DFT results

strontium titanium oxide (SrTiO3) (No. 99) by RPBE+U (remark: without LO-TO splitting) => top zone-centre optical mode 495 cm⁻¹ [observed: SrTiO3 (cubic perovskite, Pm-3m): highest zone-centre phonon = 546 cm⁻¹ (earlier experimental reports)]
ordered PtPdGe0.5Si1.5 (No. 6), ε_[001] = -3%, uniaxial by PBEsol => volume per atom 14.9 Å³/atom
β-Co by r2SCAN => volume per atom 10.9 Å³/atom [observed: volume = 11.13 Å³/atom (diffraction)]
Sb2SeTe2, sheet, +4.8% biaxial strain in its plane by PBE (remark: doubtful: the gap is so narrow that the bands may be inverted) => average electron effective mass 0.09 m_0
lead zirconium fluoride (Pb3ZrF10) (No. 47) by LDA => volume per atom 13.3 Å³/atom [observed: Pb3ZrF10 (Cmcm): volume = 14.49 Å³/atom (diffraction)]
ordered Sc0.6In0.2Ga0.2N (No. 8), under biaxial strain of +2.4% in the (001) plane by PBEsol => lattice parameter a 10.73 Å, b-axis lattice constant 3.236 Å, cell length c 7.679 Å, crystallographic density Dx 5.634 g cm⁻³, mean nearest-neighbour (NN) spacing 2.176 Å, minimum first-shell distance around Sc 2.149 Å
strontium tin sulfide (SrSnS2) (No. 14) by PET-OMat-S (machine-learned potential) => Debye characteristic temperature from elastic data 230.4 K
Al2NBr (No. 187) by r²SCAN+rVV10 => DOS within ~0.2 eV of EF 0.094 states/eV per atom
zinc-blende SiGe (F-43m) by r2SCAN => isotropic Poisson ratio (VRH) 0.203, theoretical Vickers hardness (Hv, empirical model) 9.623 GPa, polycrystalline longitudinal elastic wave velocity vl 6.617 km/s, transverse sound velocity vt of the polycrystalline aggregate 4.039 km/s, Debye characteristic temperature from elastic data 478.3 K
ordered Li2CdSi0.5Ge0.5O4 (No. 6) by PBE (remark: doubtful: it includes the strain energy of another functional's geometry) => E_f -1.97 eV/atom
iron oxide (FeO) (No. 225) by LDA (VWN) => DOS within ~0.2 eV of EF 0.699 states/eV per atom, spin polarisation in the vicinity of the Fermi level -94.41 %, largest local magnetic moment (spin contribution) 3.572 Bohr magnetons [observed: ordered moment = 4.03 μB (for Fe, for the composition Fe₀.₉₉O, at 8 K, by neutron diffraction, on a powder)]
barium magnesium telluride (Ba2MgTe3) (No. 174) by PBEsol => average electron effective mass 0.41 m_0